First-principles data

crystal & space group & system & method & remark & result & expt. \\
\hline
Ca4GdO(BO3)3 (gadolinium calcium oxyborate) & Cm & - & DFT-HSE06 & - & enthalpy of formation -3.08 eV/atom & - \\
wolframite-type MgWO4 & P2/c & - & RPBE & - & bulk modulus B 117 GPa & bulk modulus 144 GPa (single crystal, high-pressure single-crystal diffraction of Macavei and Schulz) \\
delta-erbium(III) sulfide & P21/m & - & DFT-r2SCAN & 4f levels left out & calculated Eg (direct) 1.83 eV & band gap 2.58 eV (monoclinic, single crystal) \\
CsLaP4O12 & P21 & single point on the r2SCAN geometry & G₀W₀@r²SCAN, plus r²SCAN's shift by spin-orbit coupling & - & calculated Eg 9.08 eV & - \\
D022 vanadium trialuminide & I4/mmm & - & PET-OMat (a learned potential that was trained on PBE), at its own relaxed structure and not DFT's & - & enthalpy of formation -0.28 eV/atom & formation enthalpy -111 kJ/mol, or -0.288 eV per atom (at 298 K, by calorimetry) \\
Rh2O3 & R-3c & - & BEEF-vdW & - & volume 11.1 Å3/atom & - \\
α-K2Hg3Sn2S8 & - & - & r²SCANh & - & calculated Eg (direct) 2.90 eV & - \\
AuI (gold(I) iodide) & P42/ncm & - & B3LYP & it relaxed far from the starting structure & cell length a 5.532 Å; lattice constant c 21.213 Å & a = 4.35 Å (AuI type, tetragonal) \\
cotunnite-type barium hydride & - & - & r²SCAN+D4 & - & volume 18.2 Å3/atom & volume 18.54 Å³/atom (diffraction) \\
TiBr2 (titanium dibromide) & P-3m1 & - & DFT-r2SCAN & - & enthalpy of formation -1.38 eV/atom & formation enthalpy -405.4 kJ/mol (trigonal, 298 K) \\
rutile-type manganese(II) fluoride & - & - & B3LYP & - & calculated Eg (direct) 4.94 eV & band gap 9.0 eV (rutile) \\
Ir2S3 (iridium(III) sulfide) & Pbcn & - & DFT-PBEsol & - & volume 15.4 Å3/atom & - \\
normal spinel zinc ferrite & - & - & DFT-r2SCAN & - & binding energy per atom relative to free atoms 4.80 eV/atom & - \\
hexagonal yttrium orthoaluminate & P63/mmc & - & DFT-r2SCAN & - & cell length a 3.456 Å; lattice constant c 11.365 Å & a = 3.678, c = 10.52 Å (hexagonal) \\
double perovskite Ba2MgWO6 & Fm-3m & - & DFT-r2SCAN & the highest polar mode's & TO phonon wavenumber at the Brillouin zone centre 591 1/cm & - \\
LuNi2B2C (lutetium nickel borocarbide) & I4/mmm & - & rev-vdW-DF2 & - & enthalpy of formation -0.53 eV/atom & - \\
Bi4O3(BO3)2 & P21/c & - & DFT-PBE & of the electrons alone, at long wavelengths & refr. index 2.33; n_max − n_min 0.0531 & - \\
YNi2B2C & I4/mmm & - & DFT-r2SCAN & - & cell length a 3.519 Å; lattice constant c 10.404 Å & a = 3.526 Å (diffraction) \\
galena (lead(II) sulfide) & - & - & r²SCAN+D4 & - & second-order elastic constant C33 144 GPa; second-order elastic constant C44 20.5 GPa; second-order elastic constant C66 20.5 GPa & C44 24.8 GPa (cubic) \\
Zn3As2 (zinc arsenide) & P42/nmc & - & DFT-r2SCAN & - & cell length a 8.335 Å; lattice constant c 11.700 Å & a = 8.34, c = 11.78 Å (D5_9 type) \\
CdCl2-type nickel(II) iodide & - & - & vdW-DF3-opt2 & - & enthalpy of formation -0.12 eV/atom & formation enthalpy -90 kJ/mol (trigonal, 298 K) \\
RhSn2 & I4/mcm & - & PBE+D3 & - & volume 19.5 Å3/atom & volume 19.25 Å³/atom (diffraction) \\
β-gallium(II) sulfide & P63/mmc & - & DFT-HSE06 & - & calculated Eg 2.88 eV & band gap 2.59 eV (beta polytype, hexagonal, 77 K) \\
clinopyroxene LiCrGe2O6 & P21/c & - & r²SCAN+D3 & - & bulk modulus B 114 GPa & - \\